compound; symmetry; case; method; remark; highest optical phonon frequency at Γ [cm⁻¹]; expt.
SrNiF6; R-3m, No. 166; at p = 4 GPa; PET-OMAD-S (machine-learned potential); without LO-TO splitting; 635; -
YAlSn; P-6m2; -; hybrid DFT (HSE06); without LO-TO splitting; 332; -
In5GaSe3S3; P3m1, No. 156; (0001) in-plane biaxial strain of +1.5%; PET-OMAD-S+D3(BJ) (machine-learned potential); without LO-TO splitting; 280; -
Ga3AlN2As2; Cm; -; PET-MAD-S 1.6 (machine-learned potential); without LO-TO splitting; 568; -
NbW; Fd-3m, No. 227; -3% strain along the [001] axis, no transverse cell relaxation; PET-OMat-S (machine-learned potential); without LO-TO splitting; 256; -
Zr2MgAl; Pmmm; -; SevenNet-0 (machine-learned potential); "doubtful: it relaxed to a cell whose proportions differ from the given one's by over 8%; without LO-TO splitting"; 235; -
ringwoodite (Mg2SiO4); -; (110) in-plane biaxial strain of +1%; r²SCAN+D4; without LO-TO splitting; 827; unstrained Mg2SiO4 (Fd-3m): highest zone-centre phonon 834 cm⁻¹ (Raman)
FrOsF6; R-3m, No. 166; (10-10) in-plane biaxial strain of +1%; DFT (PBEsol); without LO-TO splitting; 662; -